Calculated properties

Within AM05, Lu4SnC2Sb [P-6m2] is found to have a density of states within about 0.2 eV of the Fermi level of 0.330 states/eV per atom.

scheelite-type YVO4 [I41/a] (+1% uniaxial strain along [001]) was studied in r²SCAN, where its static dielectric constant equals 15.6. Experiment gives unstrained YVO4 (I41/amd) a static permittivity of 11.03 (polycrystal, microwave TE01δ resonator).

Within mBEEF, Mg1 Na1 Rb1 Se2 [No. 119] is found to have a volume of 29.3 Å³/atom.

Within PET-OMat-S (machine-learned potential), Mo2 P1 Si1 [No. 99] is found to have a formation energy of -0.43 eV/atom.

Within LDA, IrGe [P213] is found to have a formation energy of -0.20 eV/atom. When IrGe (Pnma) is measured, the formation enthalpy is -66.21 kJ/mol, or -0.3431 eV/atom (direct synthesis calorimetry).

InPO4 [I41/amd] was studied in GGA-PBEsol, where its lowest optical phonon at the zone centre (negative if imaginary) equals 100.2 cm⁻¹, its mean electronic relative permittivity equals 3.475, its mean linear thermal expansion coefficient at 300 K equals 6.376 10⁻⁶/K, its thermal expansion coefficient across the c axis at 300 K equals 8.113 10⁻⁶/K, its thermal expansion coefficient along the c axis at 300 K equals 2.902 10⁻⁶/K and its mean Grüneisen parameter at 300 K equals 1.040.

As1 F6 Na1 Rb2 [No. 225] was studied in LDA (remark: doubtful: it includes the strain energy of another functional's geometry), where its formation energy equals -2.71 eV/atom.

Within r²SCAN, Au1 Ga1 S1 Te1 [No. 9] is found to have a lowest optical phonon at the zone centre (negative if imaginary) of 19.91 cm⁻¹, a mean electronic relative permittivity of 7.977 and a long-wavelength refractive index (mean over directions) of 2.824.

Within r2SCAN+D3(BJ)-ATM, Au1 Br1 O2 Sr2 [No. 166] (remark: doubtful) is found to have a hole mass (harmonic mean over directions) of 6.279 m_e.

mercury sulfide [No. 136] was studied in WC (remark: doubtful: it includes the strain energy of another functional's geometry), where its formation energy equals -0.17 eV/atom. Measurements on HgS (phase not stated) find a formation enthalpy of -58.16 kJ/mol (298 K).

Within HSE, Pb1 S3 Sn1 [No. 12] is found to have a calculated smallest direct gap of 1.496 eV. In the lab, Pb1 S3 Sn1 (orthorhombic, Pnma) shows a band gap of 1.05 eV.

hafnium monosulfide [No. 109] (-1% biaxial strain in the (001) plane) was studied in BEEF-vdW (remark: doubtful: the gap is so narrow that the bands may be crossed or inverted), where its calculated smallest direct gap equals 0.201 eV.